First-principles data

KBi2CuS4 in Cmcm
functional: r2SCAN+rVV10
bulk modulus B0: 50 GPa

CsZnAlAs2 in I-4m2
functional: r2SCAN+rVV10
net spin moment: 0.00 μB per atom

Sr3Co2WO9 in #1
functional: r2SCAN+U
net spin moment: 0.00 μB per atom

Nb3VS6 in #182
functional: r2SCAN
remark: the magnetic order is undecided
largest local moment: 1.80 μ_B
magnetization: 0.00 T
abs((N_↑ − N_↓)/(N_↑ + N_↓)) at EF: 0.0 %
energy of the lowest non-ferromagnetic order relative to the ferromagnetic state: -3 meV per magnetic atom

LaBe2H7 in #12
functional: HSE06
computed Eg^dir: 3.39 eV

NaSrSb in #194
functional: r2SCAN
heat of formation: -0.97 eV per atom

CaCuO2 in #65
functional: r2SCAN
net spin moment: 0.00 μB per atom

WSeS in #160
functional: HSE06
computed band gap Eg: 1.34 eV
experiment: WSeS (P3m1): optical gap 1.9 eV (film, 1 layer, 0 K, photoluminescence)

KIrF6 in R-3
functional: r2SCAN
net spin moment: 0.00 μB per atom

Mn2GeTe3 in #31
functional: r2SCAN+rVV10
heat of formation: -0.38 eV per atom

Zr2V3Si4 in P21/c
functional: r2SCAN
net spin moment: 0.00 μB per atom

LuAuO2 in #166
functional: r2SCAN
computed band gap Eg: 2.72 eV

Y3Th3O4Te10 in Amm2, no spin
functional: r2SCAN+rVV10
volume per atom: 24.7 Å³/atom

Fe3ZnGe2 in #191
functional: r2SCAN
volume per atom: 14.6 Å³/atom

Tl2CoMnCl6 in #123
functional: r2SCAN+U+rVV10
heat of formation: -1.28 eV per atom

Pm2Zn6Si3 in #189
functional: r2SCAN
volume per atom: 17.8 Å³/atom

Lu2NBr2 in #164, compare: mixture
functional: BEEF-vdW
DFT formation energy E_form (BEEF-vdW): -1.623 eV per atom
standard deviation σ_BEEF of the formation energy E_f: 0.147 eV per atom
spread in the energy relative to the mixture of competing phases: 35 meV per atom
ensemble probability of stability against decomposition into its competing phases: 3 %

RbMn2SbS in #107
functional: r2SCAN+rVV10
heat of formation: -0.80 eV per atom

LiRh3 in #44
functional: PBE
theoretical density: 9.67 g/cm^3
signed distance to the hull of all other phases (positive above): -43 meV per atom
cohesion energy: 4.83 eV per atom
density of states at the Fermi level: 0.90 per eV per atom

SrHg2F6 in #174
functional: r2SCAN+rVV10
volume per atom: 13.1 Å³/atom

spinel HgCr2O4
functional: PBEsol
volume per atom: 11.5 Å³/atom
experiment: volume 11.53 Å³/atom (293 K, diffraction)

Ti7Ta2C6 in #148
functional: r2SCAN
volume per atom: 12.3 Å³/atom

HgAu2S2 in P21
functional: HSE06
computed band gap Eg: 1.90 eV

α-Na2UO4
functional: r2SCAN
theoretical density: 5.97 g/cm^3
signed distance to the hull of all other phases (positive above): -28 meV per atom
cohesion energy: 5.53 eV per atom
experiment: Na2UO4 (phase not stated): density 5.51 g/cm³

YMnNi in #11
functional: r2SCAN
heat of formation: -0.25 eV per atom

Gd6NiAl2 in Immm
functional: r2SCAN
net spin moment: 0.00 μB per atom

AlSi4C4N in R3m
functional: r2SCANh
computed band gap Eg: 2.15 eV

cubic perovskite PbHfO3
functional: r2SCAN
bulk modulus B0: 179 GPa
experiment: PbHfO3 (orthorhombic perovskite, Pbam): bulk modulus 142 GPa

Ag3V2F14 in #166
functional: r2SCAN+U
heat of formation: -2.25 eV per atom

NaCu2VSe4 in P2, no spin
functional: r2SCAN+rVV10
computed band gap Eg: 0.85 eV

K2CO3 in Pmmn
functional: r2SCAN
volume per atom: 17.5 Å³/atom
experiment: K2CO3 (P21/c): volume 15.71 Å³/atom (diffraction)

SrLaRu4As4 in C2/m
functional: r2SCAN
net spin moment: 0.00 μB per atom